compound  symmetry  case  functional  remark  result  expt.
cubic Au1 In1 Zr1  F$\bar{4}$3m  -  PBEsol on HSE06 bands + SOC  doubtful  hole mobility at 300 K (mean over directions) 68.94 cm²/(V s)  -
hexagonal ordered Zr$_{0.5}$Ti$_{0.5}$N  P$\bar{6}$m2  -  r2SCAN  -  resistivity at 300 K 20.6 μΩ cm  -
monoclinic Al5 As1 Ga1 P5  Cm  -  GFN1-xTB (tight binding)  without LO-TO splitting  highest zone-center phonon frequency 403 cm⁻¹  -
tetragonal Au1 Hf2 V1  P4/mmm  -  PET-OMat-S (machine-learned potential)  without LO-TO splitting  highest zone-center phonon frequency 221 cm⁻¹  -
MgTlBiCl6  P312  +2.4% biaxial strain in the (11-20) plane, other dimensions held  N12  -  mean electronic relative permittivity 3.158; long-wavelength refractive index (mean over directions) 1.777  -
cubic Ge1 Nb1 Ru2  Fm$\bar{3}$m  lattice fixed to that of HfRu$_{2}$Ge  HSE06  -  calculated band gap 0.00 eV  -
orthorhombic Cd1 Se1 Te3 Zn3  Amm2  -  Stillinger-Weber (force field)  -  lowest optical phonon at the zone centre (negative if imaginary) 61.34 cm⁻¹  -
TaMo5  Cmmm  +2% biaxial strain in the (001) plane  r2SCAN  -  lattice constant a 4.573 Å; lattice constant b 9.712 Å; lattice constant c 4.408 Å; density 11.21 g/cm³; mean distance to the nearest neighbour 2.722 Å; shortest distance from Mo to its first shell of neighbours 2.710 Å  -
Cu2CdSiS2Se2  Fmm2  at 1 GPa  GW (G0W0 from r2SCAN)  -  calculated smallest direct gap 1.485 eV  -
monoclinic O4 Sc1 V1  P2/c  -  PBEsol  -  longitudinal speed of sound in a polycrystal 7.481 km/s; transverse speed of sound in a polycrystal 3.722 km/s; elastic Debye temperature 575.8 K  -
NbMn4Cd  F-43m  -  r2SCAN  -  formation energy 0.13 eV per atom  -
tetragonal Ag1 Ga1 Se4 Zn2  I$\bar{4}$2m  ε_[110] = +2.4%, uniaxial  PBEsol  -  lowest optical phonon at the zone centre (negative if imaginary) 44.70 cm⁻¹  -
trigonal Ge2 Sn1  P$\bar{3}$m1  (0001) biaxial strain, ε = -0.5%  PET-OMat-S (machine-learned potential)  -  volume 27.8 Å³ per atom  -
tetragonal Ge1 Si1 W1  P4/mmm  -  r2SCAN  -  formation energy -0.06 eV per atom  -
cubic antiperovskite Ca3AuN  -  -2.4% axial strain in the [001] direction  HSE06  -  density of states within about 0.2 eV of the Fermi level 0.434 states/eV per atom; energy relative to the unstrained cell 4.040 meV/atom; uniaxial stress, positive in tension -2.525 GPa  -
tetragonal Au1 La1 Y4  P4/mmm  -  SG4  -  volume 28.9 Å³ per atom  -
rhombohedral BaTiO$_{3}$  R3m  P = 8 GPa  HSE06  -  calculated band gap 3.43 eV  BaTiO3 (tetragonal, P4mm) at ambient pressure: band gap 3.3 eV
rhombohedral Cs1 Pb1 Sb1  R3m  -  TASK  -  calculated smallest direct gap 0.842 eV  -
3C-SiC  F$\bar{4}$3m  (111) biaxial strain, ε = +3%  r2SCAN  -  volume 10.9 Å³ per atom  unstrained SiC (F-43m): volume 10.35 Å³/atom (diffraction)
hexagonal Au1 In1 Sn1  P6$_{3}$mc  -  SCAN+rVV10  -  volume 23.5 Å³ per atom  -
rhombohedral Cu1 La1  R$\bar{3}$m  -  MS1  -  density of states within about 0.2 eV of the Fermi level 1.181 states/eV per atom  -
tetragonal Ag1 Au1 In1 Pd1  I$\bar{4}$m2  -3.6% equibiaxial strain in (100), other strain components zero  PBEsol  without LO-TO splitting  highest zone-center phonon frequency 207 cm⁻¹  -
rhombohedral Ba3 O9 Y4  R$\bar{3}$  -  HSE06  -  calculated band gap 5.01 eV  Ba3 O9 Y4 (R3): band gap 5.59 eV (powder, diffuse reflectance)
B1 PbS  -  -  optB88-vdW  without LO-TO splitting  highest zone-center phonon frequency 41 cm⁻¹  highest zone-centre phonon 65 cm⁻¹ (at 300 K)
tetragonal Al3 Ru2  I4/mmm  -  r2SCAN+D3(BJ)  -  density of states within about 0.2 eV of the Fermi level 0.241 states/eV per atom  -
monoclinic Br1 Cl1 Sb2 Se2  Pm  -  LDA  -  volume 27.2 Å³ per atom  -
monoclinic In2 N5 Sc2 Y1  Cm  -  r2SCAN  -  shortest distance from Sc to its first shell of neighbours 2.237 Å; longest distance from Sc to its first shell of neighbours 2.359 Å  -
Ag2Ni3In  R-3m  -  r2SCAN  -  density 9.608 g/cm³; mean distance to the nearest neighbour 2.587 Å; lattice constant a 4.865 Å; lattice constant c 12.81 Å; mean distance from the Ag site to its 16 nearest neighbours 2.962 Å  -
rhombohedral Ga1 In3 N5 Sc1  R3m  -  HSE06  without LO-TO splitting  highest zone-center phonon frequency 685 cm⁻¹  -
orthorhombic Cl2 Li1 Tl1  Cmcm  (010) biaxial strain, ε = -3%  PBEsol  without LO-TO splitting  highest zone-center phonon frequency 391 cm⁻¹  -
tetragonal Au3 Ni1  P4/mmm  -  HSEsol  -  density of states within about 0.2 eV of the Fermi level 0.321 states/eV per atom  -
orthorhombic Hg1 Se1  Pnma  (100) biaxial strain, ε = -0.75%  LDA  -  energy relative to the unstrained cell 0.716 meV/atom; mean in-plane stress, positive in tension -0.634 GPa  -